Computed values

According to PBE+D4, the Al₂BaTe₄ (100) surface (I422, tetragonal) (d_slab = 12.7 Å) (remark: doubtful: it includes the strain energy of another functional's geometry) has a surface energy σ of 0.33 J/m².
At the PBE+D3 level, the (0001) surface of hexagonal diamond Sn (P63/mmc) (15.4 Å film, hydrogen-capped) (remark: doubtful) shows a mean density of states in a window of roughly ±0.2 eV centred on EF of 0.025 states/eV per atom.
At the PBE0@PBE level, a freestanding sheet of BN (P6̄m2, hexagonal) (layer count 1) shows a calculated minimum direct band gap of 6.866 eV. In the lab, BN (hexagonal (layered), P63/mmc) shows a smallest direct gap of 6.42 eV (film, 300 K, photocurrent excitation spectroscopy).
At the r2SCAN meta-GGA level, the (001) surface of PtCu4 (Immm) (6.5 Å film) shows a work function φ of 4.45 eV.
At the Stillinger-Weber (force field) level, Zn4Se2TeS (I-42m) shows a speed of sound (shear waves, polycrystal) of 2.560 km s⁻¹ and a Debye temperature (elastic) of 297.4 K.
At the WC level, AgPb (Pm3̄m, cubic) shows a mean density of states in a window of roughly ±0.2 eV centred on EF of 0.375 states/eV per atom and a Fermi velocity averaged over the Fermi surface of 10.73 10⁵ m/s.
According to PET-MAD-S 1.6 (machine-learned potential), CMoNNb (P6₃mc, hexagonal) (remark: without LO-TO splitting) has a highest Γ-point phonon frequency of 645 cm^-1.
According to DFT (PBEsol), Co2Ni2GeSi3 (Pm) has an average distance between Ni and its 10 nearest neighbours of 2.485 Å and an average distance between Co and its 10 nearest neighbours of 2.481 Å.
At the DFT (PBE) level, the MoP (101̄0) surface (P6₃/mmc, hexagonal) (d_slab = 11.0 Å) shows a work function φ of 4.74 eV.
According to r2SCAN meta-GGA, the (100) surface of LaIrSi3 (I4mm) (8.5 Å film) has a work function φ of 4.09 eV.
At the DFT (PBEsol) level, the PtSeSn (001) surface (P2₁3, cubic) (d_slab = 12.7 Å) shows an electron affinity of 4.74 eV.
According to DFT (PBEsol), a freestanding sheet of alpha-GeSe (3 layers thick) has an electron affinity of 3.71 eV. Measurements on GeSe (Pnma) find an electron affinity of 4.27 eV (ionisation energy less the band gap).